Simulation summary

Within HISS, Al3Mg (I4/mmm) (at the lattice parameters of VAl3) is found to have a theoretical band gap of 0.00 eV. AgZnCo4Zr4 (C2/m) was studied in DFT-PBEsol, where its cell volume per atom equals 15.6 Å^3/atom. Al3Rh2Mn (P4/mmm) was studied in PET-OMat-S (machine-learned potential), where its frequency of the lowest Γ-point optical mode (negative values denote imaginary frequencies) equals 114.3 cm⁻¹. Within optB86b-vdW, 1T-platinum ditelluride (+0.5% uniaxial strain parallel to [11-20]) is found to have a cell volume per atom of 25.1 Å^3/atom. Experiment gives unstrained PtTe2 (P-3m1) a volume of 24.43 Å³/atom (diffraction). Ni2PtGe4 (R-3m) was studied in DFT-PBEsol, where its bulk modulus B equals 141 GPa. Within DFT-r2SCAN, AuLiZr2 (P4/mmm) is found to have a heat of formation of -0.20 eV/atom. Within DFT-HSE06, ordered PbSe0.5Te0.5 (R-3m) (+3% equibiaxial strain in (0001)) is found to have a cell volume per atom of 32.8 Å^3/atom. GaInB2Sb4 (Amm2) was studied in DFT-HSE06, where its frequency of the lowest Γ-point optical mode (negative values denote imaginary frequencies) equals 31.63 cm⁻¹.